* L12 Co<sub>3</sub>Ti: r²SCAN (remark: doubtful) density of states within about 0.2 eV of the Fermi level 0.784 states/eV per atom, mean Fermi velocity 2.956 10⁵ m/s, spin polarisation near the Fermi level -91.04 %, largest spin moment on one atom 1.339 μB
* PbSi<sub>3</sub>CGe<sub>3</sub> in Cm, No. 8: GGA-PBEsol density 5.452 g/cm³, mean distance to the nearest neighbour 2.151 Å, lattice constant a 7.760 Å, lattice constant b 7.658 Å, lattice constant c 6.533 Å, β of the conventional cell 125.1 °
* rutile iridium(IV) oxide, -3% axial strain along [110] at fixed cross-section: r²SCAN (remark: without LO-TO splitting) top optical phonon 837 cm-1; vs measured: unstrained IrO2 (rutile, P42/mnm): highest zone-centre phonon = 752 cm⁻¹ (Raman scattering)
* Nb<sub>2</sub>TaN<sub>3</sub> in Immm, No. 71: r²SCAN volume 10.8 Å³/atom
* HfTiO4 in P21212, +4.5% shear strain between [100] and [010]: GGA-PBEsol static permittivity 66.9; vs measured: unstrained HfTiO4 (phase not stated): static permittivity = 34.6 (ceramic, furnace-cooled (low) form)
* scandium orthoaluminate (ScAlO<sub>3</sub>) in C2/c, No. 15: HSE calculated smallest direct gap 5.797 eV
* SnSi<sub>2</sub>CGe<sub>2</sub> in P3m1, No. 156: GGA-PBEsol energy of formation 0.27 eV/atom
* LiNiGa in P-62m, on the lattice of TiNiGa: GGA-PBE density of states within about 0.2 eV of the Fermi level 0.504 states/eV per atom
* CoMnTl<sub>2</sub>Cl<sub>6</sub> in P-3m1, No. 164: PET-OMat-S (machine-learned potential) elastic constant C11 24.00 GPa, elastic constant C12 10.88 GPa, elastic constant C13 3.80 GPa, elastic constant C33 39.17 GPa, elastic constant C44 -2.03 GPa
* ZnPb<sub>3</sub>Se<sub>4</sub> in R-3m, No. 166: MACE-MPA-0 (machine-learned potential) (remark: without LO-TO splitting) top optical phonon 166 cm-1
* AuInSb<sub>2</sub> in P-4m2, No. 115: SevenNet-l3i5 (machine-learned potential) (remark: without LO-TO splitting) top optical phonon 154 cm-1
* Cd<sub>13</sub>Fe in C2/m, No. 12, under uniaxial strain of +3% in the [010] direction: GGA-PBEsol (remark: doubtful) net moment 0.15 μB/atom
* Sc<sub>2</sub>InBN<sub>4</sub> in Cm, No. 8: GGA-PBE hole mass (harmonic mean over directions) 0.955 m_e
* InSbTe<sub>3</sub>, freestanding sheet, -1.5% in-plane biaxial strain: PET-MAD-S 1.6 (machine-learned potential) energy relative to the unstrained cell 3.721 meV/atom, mean in-plane stress, positive in tension -1.291 N/m
* magnesium silicon nitride (MgSiN<sub>2</sub>) in R3m, No. 160: GW (G0W0 from PBE) calculated smallest direct gap 3.134 eV; vs measured: MgSiN2 (Pna21): smallest direct gap = 6.35 eV (film, optical transmittance)
* Hg7S5Se2 in I-4m2: HSE calculated smallest direct gap 0.202 eV
* GaHgSSe, freestanding sheet, +1% in-plane biaxial strain: PET-OMat-S (machine-learned potential) energy relative to the unstrained cell 1.180 meV/atom, mean in-plane stress, positive in tension 0.658 N/m
* AgLi in Pm-3m, No. 221, lattice fixed to that of MgAg: PBE+SOC calculated band gap 0.00 eV
* MoWSSe<sub>3</sub> in P3m1, No. 156: r²SCAN+D3(BJ) energy of formation -0.75 eV/atom
* dicopper tin trisulfide (Cu<sub>2</sub>SnS<sub>3</sub>) in Cm, No. 8, ordered, space group Imm2: revTPSS (remark: doubtful: it includes the strain energy of another functional's geometry) energy relative to the Cc order -0.491 meV/atom
* Ga<sub>3</sub>InSe<sub>4</sub> in P3m1, No. 156, under uniaxial strain of +1.5% in the [11-20] direction: PBE+D3(BJ) energy relative to the unstrained cell 1.238 meV/atom, uniaxial stress, positive in tension 1.076 GPa
* SnC in R3m, -1.5% biaxial strain in the (0001) plane: r²SCAN hole mass (harmonic mean over directions) 0.219 m_e
* Hf2Ru5N7 in C2/m: GGA-PBE density of states within about 0.4 eV of the Fermi level 0.485 states/eV per atom
* tin(II) selenide (SnSe), freestanding sheet, +1.5% in-plane biaxial strain: GGA-PBEsol mean distance to the nearest neighbour 2.687 Å, height between the outermost atoms 2.694 Å, shortest distance from Se to its first shell of neighbours 2.687 Å, longest distance from Se to its first shell of neighbours 3.153 Å